Compound & Symmetry & System & Functional & Remark & Result & measured \\
\hline
MgBr2 & P-3m1 & - & r²SCAN+D3 & - & lattice constant a 3.827 Å; lattice constant c 6.271 Å & a = 3.81, c = 6.26 Å (powder X-ray diffraction) \\
Cu & Fm-3m & - & r²SCAN0 & - & volume 11.6 Å³ per atom & volume = 11.60 Å³/atom (diffraction) \\
rock-salt chromium(III) nitride & - & - & LDA & - & lattice constant a 4.020 Å & a = 4.15 Å (cubic, 298 K) \\
alpha-quartz-type gallium(III) arsenate & - & - & PBE0 & - & bulk modulus 35 GPa & - \\
Ba$_{3}$Sr$_{2}$Ti$_{5}$O$_{15}$ & #12 & - & r²SCAN+rVV10 & - & volume 12.3 Å³ per atom & - \\
V$_{2}$CAs MAX phase & - & - & HSE06+D3 & - & net moment 0.00 μB per atom & - \\
rhombohedral lanthanum aluminium oxide & - & - & optB86b-vdW & - & calculated band gap 3.97 eV & band gap = 5.6 eV (perovskite) \\
SbSeI & Pnma & - & HSEsol & the highest of several in any direction & LO phonon at Γ 231 cm⁻¹ & - \\
lanthanum hexaboride & #221 & - & rVV10 & - & elastic constant C33 463 GPa; elastic constant C44 90.4 GPa; elastic constant C66 90.4 GPa & C44 = 90.1 GPa (single crystal, 300 K, sound velocity) \\
YB6 & Pm-3m & - & LDA & - & elastic constant C33 494 GPa; elastic constant C44 35.0 GPa; elastic constant C66 35.0 GPa & - \\
cubic potassium metatantalate & - & - & GGA-PBEsol & - & lattice constant a 3.985 Å & a = 3.98 Å (cubic) \\
L12 CrPt3 & Pm-3m & - & r²SCAN+D3 & - & net moment 0.73 μB per atom & saturation moment per atom = 0.545 μB (Cu3Au type, 0 K, ordered state) \\
Tl2Hg3S4 & C2/c & on the r2SCAN+rVV10 structure & HSE & - & calculated band gap 2.32 eV & optical gap = 2.05 eV (at an unstated temperature) \\
RuSe2 & Pa-3 & on the r2SCAN structure & PBEsol-1/2 & - & calculated band gap 1.26 eV & optical gap = 1.0 eV (300 K, direct) \\
ilmenite NaBiO3 & R-3 & - & HSE06, corrected for spin-orbit coupling & - & energy of formation -1.01 eV per atom & - \\
mercury thiochromite & #227 & - & r²SCAN0 & - & lattice constant a 10.275 Å & a = 10.237 Å (spinel) \\
cubic double perovskite barium zinc tungstate & - & r2SCAN-optimized structure & an optimally tuned hybrid with spin-orbit coupling & - & calculated band gap 4.90 eV & - \\
orthorhombic strontium metaplumbate & #62 & - & r²SCAN0 & - & lattice constant a 5.929 Å; lattice constant b 8.277 Å; lattice constant c 5.823 Å & a = 5.954 Å (powder, diffraction, on the paper's own axes) \\
caesium antimony bromide & #164 & - & HSE06+D3 & - & lattice constant a 7.795 Å; lattice constant c 9.616 Å & a = 7.902, c = 9.712 Å (layered vacancy-ordered perovskite, 300 K, powder XRD) \\
CuV$_{2}$S$_{4}$ & #227 & - & GGA-PBEsol & - & spin moment of Cu 0.00 μB; spin moment of V 0.90 μB & - \\
cubic perovskite potassium metaniobate & - & - & rev-vdW-DF2 & - & elastic constant C33 404 GPa; elastic constant C44 94.6 GPa; elastic constant C66 94.6 GPa & C44 = 90 GPa (cubic perovskite) \\
chromic sulphate & #148 & - & GGA-PBE & - & lattice constant a 8.241 Å; lattice constant c 22.280 Å & a = 8.124, c = 21.944 Å (diffraction) \\
cubic perovskite caesium calcium chloride & - & lattice parameters and atomic positions from r2SCAN+rVV10 & GLLB-SC & - & calculated band gap 9.76 eV & - \\
NaCl-type lanthanum monoselenide & - & - & r²SCAN+D4 & - & volume 28.2 Å³ per atom & volume = 27.65 Å³/atom (diffraction) \\